First-principles data

vdW-DF-C09 run on (010) triclinic LiC₂HO₂ surface (#2), 9.4 Å thick (remark: doubtful: it includes the strain energy of another functional's geometry) finished: surface energy per unit area = 0.47 J/m2
MACE-MPA-0 (machine-learned potential) run on Hf3NbCN2 (Imm2) finished: bulk modulus B = 237 GPa
PBEsol run on monoclinic Hf₃Ta₄C₇ (#8) finished: N(E) within ~0.4 eV of EF = 0.261 states/eV per atom
PET-OMAD-S (machine-learned potential) run on cubic Au₂Al (#225) finished: volume per atom = 18.0 Å³/atom
r2SCAN run on LaY3O6 (Cm) (remark: doubtful) finished: conduction-band effective mass = 1.12 m0
vdW-DF3-opt1 run on ZrRh3Zn2 (P-3m1), neutral Zn-on-Zr antisite, 36-atom cell finished: N(E) within ~0.4 eV of EF = 0.409 states/eV per atom
r²SCAN+D3(BJ) run on orthorhombic Sc₃InN₄ (#65), neutral indium-on-scandium antisite defect (site 3 of 3), 32-atom supercell, referenced to the pure elements (remark: doubtful: it includes the strain energy of another functional's geometry) finished: ΔEf = 4.57 eV
LDA run on (100) monoclinic Be₂HgZn₃S₆ surface (#5), 11.1 Å thick (remark: doubtful: it includes the strain energy of another functional's geometry) finished: surface energy per unit area = 0.80 J/m2
SOGGA run on (100) tetragonal PuPt₂Si₂ surface (#129), 8.4 Å thick (remark: not the ground state) finished: work function = 4.26 eV
HSE12s run on trigonal Ag₄AlGa (#150) finished: N(E) within ~0.4 eV of EF = 0.259 states/eV per atom
PBEsol run on PdAu2Cu4Sn5 (P3m1) finished: N(E) within ~0.4 eV of EF = 0.410 states/eV per atom
HSE03 run on Mg3Zr4 (P63/m), (0001) surface, 5.0 Å film finished: work function = 3.79 eV
HISS+SOC run on ZnInNO (Pmc21), (010) surface, 17.4 Å film finished: EA = 4.90 eV
r2SCAN run on cubic K₂TiRuO₆ (#225), neutral boron interstitial, 40-atom host supercell finished: N(E) within ~0.4 eV of EF = 0.429 states/eV per atom
PBEsol run on tetragonal VFe₂Pt₃ (#123) finished: volume per atom = 13.5 Å³/atom
r²SCAN+rVV10 run on (110) orthorhombic MnCoO₄ surface (#74), 8.0 Å thick (remark: doubtful: the run may have ended in a false, metastable or unconverged electronic or spin state) finished: maximum atom-resolved spin moment = 2.629 μB
r²SCAN+D4+SOC run on (001) orthorhombic BiF₃ surface (#63), 10.9 Å thick (remark: doubtful: it includes the strain energy of another functional's geometry) finished: surface energy per unit area = 0.47 J/m2
r²SCAN+rVV10 run on RuWO5 (Amm2), S substituting for O (next to 2 Ru and 1 W), 1 in 20 (remark: doubtful: the cells may differ in a second way, such as a distortion that only some of them made, so their differences needn't come from the stated change) finished: N(E) within ~0.4 eV of EF = 0.216 states/eV per atom
OFR2 run on Pt3Pd4Au (C2/m) finished: N(E) within ~0.4 eV of EF = 1.511 states/eV per atom
HSE06 run on (100) orthorhombic MgPb₂SSe₂ surface (#44), 8.1 Å thick finished: calculated min. direct gap = 2.158 eV
BLYP run on rhombohedral K₂TlSbCl₆ (#146), neutral chlorine vacancy (site 1 of 2), 30-atom host supercell finished: calculated energy gap between occupied and unoccupied states = 0.724 eV
r²SCAN+D3(BJ) run on tetragonal ThNAt (#129), substitutional germanium impurity at the nitrogen site, substitution level 1/8 finished: length of lattice vector a = 4.215 angstrom, c-axis length = 9.620 angstrom, mean dopant–neighbour distance over the 4 closest atoms = 2.640 angstrom, relative change in volume per atom = 3.395 %
PBEsol run on orthorhombic In₂Ga₃P₄As (#44), neutral phosphorus self-interstitial, 30-atom supercell, referenced to the pure elements finished: ΔEf = 2.59 eV
TM run on Mo5Cr3N8 (Pmm2), neutral Mo vacancy (site 3 of 4), 32-atom cell, from the pure elements (remark: doubtful: it includes the strain energy of another functional's geometry) finished: ΔEf = 1.56 eV
r2SCAN run on Gd2S3-type Y₂O₃ finished: bulk modulus B = 156 GPa [experimental value: Y2O3 (C-type cubic bixbyite, Ia-3): bulk modulus = 147 GPa (powder, high-pressure XRD)]
HSE12s run on hexagonal TiCoSi (#189), substitutional gold impurity at the silicon site (next to 6 Co and 3 Ti), with 16.7% gold (remark: doubtful: the average over energy may be far from the value at the Fermi level itself, and can even change the other way) finished: N(E) within ~0.4 eV of EF = 0.386 states/eV per atom
HISS run on AgSn5Sb4 (I4/mmm), (100) surface, 9.0 Å film (remark: doubtful: it includes the strain energy of another functional's geometry) finished: surface energy per unit area = 0.37 J/m2
HSE06 run on rhombohedral Li₂TlAsI₆ (#148) finished: formation energy per atom = -0.83 eV per atom
PBEsol run on (001) monoclinic SrY₂F₈ surface (#5), 5.1 Å thick finished: EA = 1.50 eV
r2SCAN run on tetragonal LaVO₄ (#88), neutral lanthanum vacancy, 48-atom supercell, referenced to the pure elements finished: ΔEf = 15.76 eV
TASK run on (110) monoclinic AgAsO₃ surface (#12), 12.2 Å thick finished: EA = 4.37 eV
HSE06 run on Cr3W3Pt2 (R32) (remark: doubtful: it includes the strain energy of another functional's geometry) finished: formation energy per atom = 0.19 eV per atom